Computed values

- Fe4 Ni5 Pt1 in P2/m, No. 10: SevenNet-0 (machine-learned potential) mean atomic volume 11.7 Å³/atom
- Al1 Ga1 P2 in P3m1, No. 156, ordered P3m1 structure with 50% unlike-atom pairs: r2SCAN mean atomic volume 20.6 Å³/atom
- Ni1 Si2 in I4/mmm, No. 139: AM05 mean atomic volume 12.3 Å³/atom [observed: Ni1 Si2 (Fm-3m): volume 13.17 Å³/atom (diffraction)]
- As2 Eu1 Pt2 in P4/nmm, No. 129: PBE+U a-axis lattice constant 4.517 Å, lattice parameter c 9.930 Å
- Al1 Ga1 O6 Sc2 in R3, No. 146: HSE06 calculated smallest valence-to-conduction band gap at the same k-point 6.224 eV
- C1 Zn2 in Fm-3m, No. 225: HSE06 calculated smallest valence-to-conduction band gap at the same k-point 0.840 eV
- C3 Nb1 Ta2 in I4/mmm, No. 139, strained +4.5% in shear between [100] and [001]: PBE mean nearest-neighbor separation 2.222 Å, distance from carbon to the closest atom in its first coordination shell 2.207 Å, longest C–X distance (X = first-shell neighbor) 2.270 Å
- Bi1 Li2 Na1 in Fm-3m, No. 225: r2SCAN+D3(BJ) calculated bandgap energy 0.90 eV
- O2 Sr1 Ti1 in R3m, No. 160: PBEsol (remark: doubtful) heat of formation -2.33 eV per atom
- FeCo4Ni in P3m1, +0.5% biaxial strain in the (0001) plane: PBEsol electronic density of states near the Fermi level (within about 0.2 eV) 0.919 states/eV per atom, spin polarisation in the vicinity of the Fermi level -55.01 %, maximum atom-resolved spin moment 2.294 Bohr magnetons, E_strain 0.602 meV atom⁻¹, avg. in-plane stress (+ = tension) 2.393 GPa
- Sn3Ge5 in Cm: PET-MAD-S 1.6 (machine-learned potential) mean atomic volume 27.6 Å³/atom
- N5 Nb1 Ti4 in R-3m, No. 166: revPBE electronic density of states near the Fermi level (within about 0.2 eV) 0.408 states/eV per atom